ZrTiS₂Se₂ (space group P3̄m1, No. 164), neutral antisite sulfur on the selenium sublattice, 24 atoms per supercell / PBE+D3(BJ) / average outward displacement of the defect's nearest neighbors -0.024 Å / largest displacement of a host atom 0.025 Å
B₃AlP₂As₂ (space group Cm, No. 8), (010)-oriented surface, 3.4 Å thick film / HSE06+D3(BJ) / E_vac − E_VBM 5.9 eV
1T-SnS₂, nanosheet, 3L / DFT (r2SCAN) / E_vac − E_VBM 7.0 eV; vs measured: SnS2 (P-3m1): ionisation energy = 6.44 eV (single crystal, 300 K, slight surface contamination, possible band bending, XPS)
aluminum niobium oxide (AlNbO₄) (space group Pbcn, No. 60) / hybrid DFT (HSE06) / computed direct gap Eg,dir 4.344 eV
zirconium molybdenum selenide (ZrMoSe₄) (space group P6̄m2, No. 187), neutral oxygen interstitial, vs. pure elements, 24 atoms/cell / DFT-PBE (remark: doubtful: it includes the strain energy of another functional's geometry) / E_f -2.3 eV
PbFCl (space group Pmmn, No. 59), neutral vacant chlorine site, 24-atom simulation cell, -2% equibiaxial strain parallel to (100) / DFT-PBEsol / cell spin magnetic moment 1 Bohr magnetons / largest on-site spin moment 0.027 Bohr magnetons
indium gallium zinc oxide (InGaZnO₄) (space group R3m, No. 160), (112̄0)-oriented surface, 6.6 Å thick film / DFT (LDA) / E_vac − E_VBM 6.6 eV
rucklidgeite (PbBi₂Te₄), nanosheet, 1L / rev-vdW-DF2 / E_vac − E_VBM 5.6 eV
BN (space group P6̄m2, No. 187), nanosheet, 2L / r2SCAN+rVV10 / energy of cleavage 0.4 J m⁻²
Ru-Al compound Ru₂Al₃, (001) slab, ~7 Å thick / DFT (LDA) (remark: doubtful) / mean density of states in a window of roughly ±0.2 eV centred on EF 0.217 states/eV per atom
Ti3CN2 (space group I4/mmm) / PET-OMAD-S (machine-learned potential) / atomic volume 9 Å³/atom
C15 YIr₂ (space group Fd3̄m, No. 227), neutral vacant iridium site, 24 atoms per supercell / DFT (r2SCAN) / average outward displacement of the defect's nearest neighbors 0.012 Å / largest displacement of a host atom 0.053 Å
CdPbSn2Cl8, sheet / HSE06@PBE / E_vac − E_VBM 7.5 eV
Ni-Cu compound Ni₂Cu (space group I4/mmm, No. 139) / PET-OMat-S (machine-learned potential) / atomic volume 11 Å³/atom
tantalum niobium tungsten sulfide (TaNbW₂S₈) (space group Pmm2, No. 25) / r2SCAN+rVV10 (remark: doubtful: it includes the strain energy of another functional's geometry) / formation energy from the elements -1.1 eV per atom
calcium zinc cadmium oxide (Ca₁₀ZnCdO₁₂) (space group C2/m, No. 12) / MACE-MPA-0 (machine-learned potential) / formation energy from the elements -2.8 eV per atom
MgZn₃Sn₂Si₂N₈ (space group C2, No. 5) / DFT-PBE / calculated density 5.322 g cm⁻³ / average distance from each atom to its closest neighbor 1.885 Å / a-axis lattice constant 6.602 Å / lattice parameter b 8.964 Å / cell length c 6.602 Å / lattice parameter β (conventional cell) 90.00 deg
M'-YTaO₄ (space group P2/c, No. 13), (010)-oriented surface, 10.8 Å thick film / DFT-PBEsol / E_vac − E_CBM 3.5 eV
molybdenum selenide (MoSe₂) (space group P2₁/m, No. 11), nanosheet, 1L / r2SCAN+D3(BJ) / average distance from each atom to its closest neighbor 2.535 Å / thickness excluding van der Waals radii 3.718 Å / a-axis lattice constant 3.278 Å / lattice parameter b 5.922 Å
gallium phosphide (GaP), (110)-oriented surface, 11.5 Å thick film / DFT (r2SCAN) (remark: doubtful: it includes the strain energy of another functional's geometry) / γ_surf 0.9 J m⁻²; vs measured: surface energy = 1.9 J/m² (zinc-blende, (110) face)
rutile VO₂ (space group P4₂/mnm, No. 136), (100)-oriented surface, 11.3 Å thick film / DFT-PBEsol / γ_surf 0.7 J m⁻²
HfSnTeSSe₂, nanosheet / DFT (r2SCAN) (remark: doubtful: it includes the strain energy of another functional's geometry) / formation energy from the elements -0.9 eV per atom
YNi2B2C (space group I4/mmm), (100) surface, 5.3 Å film / RPBE / electron work function 3.9 eV
niobium phosphide (NbP₂) (space group C2/m, No. 12) / DFT (r2SCAN) / minimum nearest-neighbour distance 2.192 Å
Al₃BAs₄ (space group R3m, No. 160), (112̄0)-oriented surface, 3.8 Å thick film / DFT-PBE / E_vac − E_CBM 3.7 eV
siderite (FeCO3) (space group R-3c) / CHGNet 0.3.0 (machine-learned potential) / atomic volume 10 Å³/atom; vs measured: volume = 9.77 Å³/atom (diffraction)
YB6 (space group Pm-3m), Hf substituting for Y, 1 in 8 / DFT-PBEsol / mean density of states in a window of roughly ±0.4 eV centred on EF 0.123 states/eV per atom
mercury zinc sulfide (HgZn₃S₄) (space group Cm, No. 8), (010)-oriented surface, 7.7 Å thick film / LAK (remark: doubtful: it includes the strain energy of another functional's geometry) / γ_surf 0.4 J m⁻²
AlTaTe4 (space group P2/m), sheet, 2 layers / DFT (LDA) (remark: doubtful: the k-mesh, or the interpolation on it, may be too coarse) / mean density of states in a window of roughly ±0.2 eV centred on EF 0.279 states/eV per atom
vanadium niobium sulfide (VNbS₄) (space group Cmmm, No. 65), (010)-oriented surface, 4.1 Å thick film / vdW-DF-cx / electron work function 5.3 eV
gallium aluminum nitride (GaAl₃N₄) (space group P4̄2m, No. 111), neutral nitrogen interstitial, 32-atom simulation cell, -3% equibiaxial strain parallel to (001) / DFT-PBEsol / largest displacement of a host atom 0.668 Å
Ge4SSe2Te (space group Pm), Sb substituting for Se (site 1 of 2), 1 in 8 / rVV10 / a-axis lattice constant 4.520 Å / lattice parameter b 3.974 Å / cell length c 11.53 Å / doped-site bond distance d_avg, averaged over the 3 nearest neighbours 2.811 Å / relative change in volume per atom 0.824 %